First-principles data

Within r²SCAN, hexagonal Ca3 O5 Si1 (space group P6$_3$mc, hexagonal) is found to have an atomic volume of 13.6 A^3/atom. Experimentally, Ca3 O5 Si1 (Cm) has a volume of 13.36 Å³/atom (diffraction).